DFT results

When ordered GaSe₀.₃₇₅S₀.₆₂₅ in P1 is calculated with mTASK, the theoretical largest spacing between adjacent energy levels near the Fermi level is 2.684 eV and the theoretical energy gap between occupied and unoccupied states is 2.684 eV.
We ran HSE06 on Zn_Cd in CdInSbSe in R3m (sublattice concentration 1/7) and found that its theoretical largest spacing between adjacent energy levels near the Fermi level is 0.377 eV and its theoretical energy gap between occupied and unoccupied states is 0.377 eV.
We ran N12 on Se_S⁰ (site 4 of 5) in a sheet of ordered Sn₀.₈Ge₀.₂SSe (calculated in a cell of 30 atoms) and found that its theoretical largest spacing between adjacent energy levels near the Fermi level is 0.749 eV and its theoretical energy gap between occupied and unoccupied states is 0.749 eV.
We ran HISS on Ta_V (site 1 of 2) in SrNb₂V₂O₁₁ in Cm (sublattice concentration 1/4) and found that its theoretical largest spacing between adjacent energy levels near the Fermi level is 4.583 eV and its theoretical energy gap between occupied and unoccupied states is 4.583 eV. In the lab, undoped SrNb2V2O11 (Cm) shows a band gap of 2.01 eV (powder, UV-vis diffuse reflectance).
We ran TPSSh on thallous bromide (TlBr) in P6₃/mmc and found that its theoretical largest spacing between adjacent energy levels near the Fermi level is 2.732 eV and its theoretical energy gap between occupied and unoccupied states is 2.732 eV. In the lab, TlBr (cubic, Pm-3m) shows a band gap of 2.68 eV (298 K).
We ran HSE06 on Al_Ge (site 5 of 5) in Ge₅Si in P1̄ (sublattice concentration 1/20) and found that its theoretical largest spacing between adjacent energy levels near the Fermi level is 0.600 eV and its theoretical energy gap between occupied and unoccupied states is 0.000 eV.
We ran HSE06 on Mg_Li in Li₂TlAsS₄ in I4̄2m (sublattice concentration 1/8) and found that its theoretical largest spacing between adjacent energy levels near the Fermi level is 1.853 eV and its theoretical energy gap between occupied and unoccupied states is 0.000 eV.
When Fᵢ⁰ in ordered Mg₀.₇₅Cd₀.₁₂₅Zn₀.₁₂₅O in C2/m (calculated in a cell of 32 atoms) is calculated with HSE06, the theoretical largest spacing between adjacent energy levels near the Fermi level is 3.583 eV, the theoretical energy gap between occupied and unoccupied states is 3.583 eV, the total magnetization of the cell is 1 Bohr magnetons and the maximum local spin moment is 0.535 Bohr magnetons.
We ran HSE06 on Ga₂AlP₂As in P1 and found that its theoretical largest spacing between adjacent energy levels near the Fermi level is 2.097 eV and its theoretical energy gap between occupied and unoccupied states is 2.097 eV.
When SnGe₆Se₃Te₄ in Cm is calculated with LDA, the theoretical largest spacing between adjacent energy levels near the Fermi level is 0.365 eV and the theoretical energy gap between occupied and unoccupied states is 0.365 eV.
When Ge_Ga (site 1 of 2) in CaGa₄O₇ in C2/c (sublattice concentration 1/8) is calculated with HSE06, the theoretical largest spacing between adjacent energy levels near the Fermi level is 3.988 eV and the theoretical energy gap between occupied and unoccupied states is 0.000 eV.
We ran HSE06+D3(BJ) on V_Al⁰ in ordered Ga₀.₇₅Al₀.₂₅Se₀.₅S₀.₅ in P3m1 (calculated in a cell of 32 atoms) and found that its theoretical largest spacing between adjacent energy levels near the Fermi level is 1.234 eV, its theoretical energy gap between occupied and unoccupied states is 0.000 eV and its maximum local spin moment is 0.076 Bohr magnetons.
When Ag₃VTe₄ in P4̄3m is calculated with MN12-SX, the theoretical largest spacing between adjacent energy levels near the Fermi level is 1.218 eV and the theoretical energy gap between occupied and unoccupied states is 1.218 eV.
When C_Si in zinc orthosilicate-II (sublattice concentration 1/8) is calculated with HSE06, the theoretical largest spacing between adjacent energy levels near the Fermi level is 4.566 eV and the theoretical energy gap between occupied and unoccupied states is 4.566 eV. Measurements on undoped Zn2SiO4 (willemite, R-3) find a band gap of 5.4 eV.
When Pb_In in NaMg₂InSe₄ in I4̄2m (sublattice concentration 1/5) is calculated with HISS, the theoretical largest spacing between adjacent energy levels near the Fermi level is 1.296 eV, the theoretical energy gap between occupied and unoccupied states is 0.908 eV, the total magnetization of the cell is 1 Bohr magnetons and the maximum local spin moment is 0.155 Bohr magnetons.
We ran PBE0 on antifluorite dimagnesium germanide in Fm3̄m and found that its theoretical largest spacing between adjacent energy levels near the Fermi level is 1.151 eV and its theoretical energy gap between occupied and unoccupied states is 1.151 eV. In the lab, it shows a band gap of 0.57 eV (0 K, indirect).